Compound  Space group  experiment  Theory  Volume [Å³/atom]
Sr₃(BO₃)P  P6₃/mmc, no. 194  volume 19.02 Å³/atom (diffraction)  r²SCAN  19.1